When Al5P2As3 [I-4m2] (at 6 GPa) is calculated with HSE06, the calculated band gap is 2.00 eV.

We ran rev-vdW-DF2 on α-tungsten hexachloride (remark: without LO-TO splitting) and found that its top optical phonon is 397 cm⁻¹. Measurements on WCl6 (R-3) find a highest zone-centre phonon of 409 cm⁻¹ (powder, 295 K, FT-Raman).

When Ru4GeSi3 [R3] (at 4 GPa) is calculated with HISS, the calculated band gap is 0.95 eV.

We ran PET-OMAD-S (machine-learned potential) on CuPS [Pnma] and found that its energy of formation is -0.28 eV per atom.

We ran r²SCAN on MoRu₄Co [R3] (biaxial ε∥ = +0.8%, (0001) plane) and found that its volume is 13.4 Å³ per atom.

We ran optB86b-vdW on HfPdCu [P4/nmm] and found that its energy of formation is -0.53 eV per atom.

When ScZnAlO₄ [R3m] (uniaxial [0001] strain of -3.6%) is calculated with r²SCAN, the mean transverse strain is 1.217 %.

We ran HSE06 on Cs3OI [Pm-3m] and found that its energy of formation is -1.25 eV per atom.

When strontium disulfide (SrS₂) [Immm] is calculated with HSE06, the density is 3.143 g/cm³, the mean distance to the nearest neighbour is 2.416 Å, the lattice constant a is 5.236 Å, the lattice constant b is 5.329 Å, the lattice constant c is 5.747 Å and the mean distance from the Sr site to its 8 nearest neighbours is 3.076 Å.

When ZnCd4S2Te3 [R3m] is calculated with rSCAN, the calculated smallest direct gap is 0.489 eV.

When Mg₃NCl₂I [Pm] is calculated with rVV10, the lowest optical phonon at the zone centre (negative if imaginary) is 59.72 cm⁻¹.

We ran PBEsol+SOC on Co3N [P-6m2] and found that its net moment is 0.89 μB per atom.

We ran r²SCAN on Ca₂PdO₄ [Cmmm] and found that its volume is 14.4 Å³ per atom.

When Ga₂Te₂S [Cc] is calculated with PBEsol, the hole mass (harmonic mean over directions) is 0.371 m_e, the shear modulus (Hill average) is 15.79 GPa, the Young's modulus (Hill average) is 38.73 GPa, the highest zone-centre vibration of the computed cell is 345.3 cm⁻¹, the energy of mixing from Ga2S3 and Ga2Te3 in the I41md structure is -21.93 meV/atom and the Poisson's ratio (Hill average) is 0.226.

When In₃Ga₃Al₂N₈ [R3m] is calculated with r²SCAN, the volume is 12.7 Å³ per atom.

We ran LDA on Ni₃Ga₂In [P4/mmm] and found that its density of states within about 0.4 eV of the Fermi level is 0.428 states/eV per atom.

When cinnabar mercuric telluride is calculated with optB88-vdW, the lowest optical phonon at the zone centre (negative if imaginary) is 23.33 cm⁻¹.

We ran HSE06 on RuRhPtAl₃ [Amm2] (biaxial ε∥ = -3%, (001) plane) and found that its calculated band gap is 0.00 eV.

We ran PET-MAD-S 1.6 (machine-learned potential) on Rb2HfBr6 [Fm-3m] and found that its bulk modulus is 13 GPa.

We ran PBEsol on NaCdP [F4̄3m] and found that its energy of formation is -0.28 eV per atom.

We ran r²SCAN on Ti₂TaNbCu₈ [C2/m] (+2% (010) biaxial strain, out-of-plane dimension fixed) and found that its mean distance to the nearest neighbour is 2.509 Å, its shortest distance from Ta to its first shell of neighbours is 2.542 Å and its longest distance from Ta to its first shell of neighbours is 2.802 Å.

We ran optB86b-vdW on cadmium germanium phosphide (CdGeP₂) [P4̄m2] (lattice parameters set to ZnGeP₂ values) and found that its density of states within about 0.2 eV of the Fermi level is 0.036 states/eV per atom.

When Mg₂ZnCdHf₂O₈ [Imm2] is calculated with SevenNet-l3i5 (machine-learned potential), the shear modulus (Hill average) is 52.64 GPa, the Young's modulus (Hill average) is 138.9 GPa, the Poisson's ratio (Hill average) is 0.320, the longitudinal speed of sound in a polycrystal is 5.446 km/s, the transverse speed of sound in a polycrystal is 2.804 km/s and the elastic Debye temperature is 401.7 K.

We ran SevenNet-0 (machine-learned potential) on Mg₂RuGa₃ [R3̄m] and found that its energy of formation is -0.35 eV per atom.

When PbZnS₂ [Pmn2₁] (at 1 GPa) is calculated with HSEsol, the calculated smallest direct gap is 1.563 eV.

We ran WC on BeZnS₂ [Pmn2₁] and found that its calculated band gap is 2.74 eV.

We ran r2SCAN+SOC on MgHg₄SeTe₄ [Imm2] and found that its volume is 33.4 Å³ per atom.

We ran HSE06 on TlHfS₂Cl [P2₁/m] and found that its energy of formation is -1.48 eV per atom.

We ran PBEsol on Ga3AlO6 [R-3] and found that its volume is 9.7 Å³ per atom.

When KIBr [C2/m] is calculated with HSE06, the calculated band gap is 3.14 eV.

When TiCu₃ [Pm3̄m] is calculated with EAM (force field), the shear modulus (Hill average) is 19.65 GPa, the Young's modulus (Hill average) is 54.14 GPa, the elastic constant C11 is 78.04 GPa, the elastic constant C12 is 71.58 GPa, the elastic constant C44 is 51.06 GPa and the Poisson's ratio (Hill average) is 0.378.

We ran MACE-MPA-0 (machine-learned potential) on RhCu [P4/mmm] and found that its volume is 13.3 Å³ per atom.